Formula & Space group & System & lab value & Functional & Remark & Calculated energy band gap [eV] \\
\hline
Cs2InGaBr6 & Fm-3m & - & - & HSE06 & - & 1.34 \\
defect chalcopyrite cadmium gallium telluride & - & start: r²SCAN & - & GW (G0W0@r²SCAN) & - & 2.28 \\
GaRuO4 & I41md & - & - & HSE06 & - & 1.48 \\
Ca2As & I4/mmm & start: HSE06 & - & GW (G0W0@HSE06) & - & 0.85 \\
Na2PdC2 & P-3m1 & - & smallest direct gap 2.09 eV (powder, diffuse reflectance) & HSE06 & - & 1.46 \\
Y2Rh3Ge & P63/mmc & - & - & r2SCAN & - & 0.00 \\
KLiFe2O4 & Ama2 & - & - & r2SCAN & - & 2.77 \\
magnesium acetylide (MgC2) & P42/mnm & - & - & HSE06 & - & 3.77 \\
Ag2TiBr6 & P-31m & - & - & r²SCAN+rVV10 & - & 1.03 \\
Pt2SeI2 & I-4m2 & - & - & HSE06 & - & 1.02 \\
Li3TiCl6 & C2/m & - & - & r2SCAN & - & 0.89 \\
KH2PO2 & C2/c & - & - & HSE06 & - & 6.73 \\
palladium tetrafluoride (PdF4) & I-4 & - & - & HSE06 & - & 2.94 \\
cinnabar-type HgSe & P3221 & - & HgSe (F-43m): band gap 0.0 eV (zero-gap material) & r²SCAN+rVV10 & - & 1.03 \\
SeOBrCl & P-1 & - & - & HSE06 & - & 3.40 \\
TlPrHgTe3 & Cmcm & - & - & HSE06 & 4f levels left out & 1.62 \\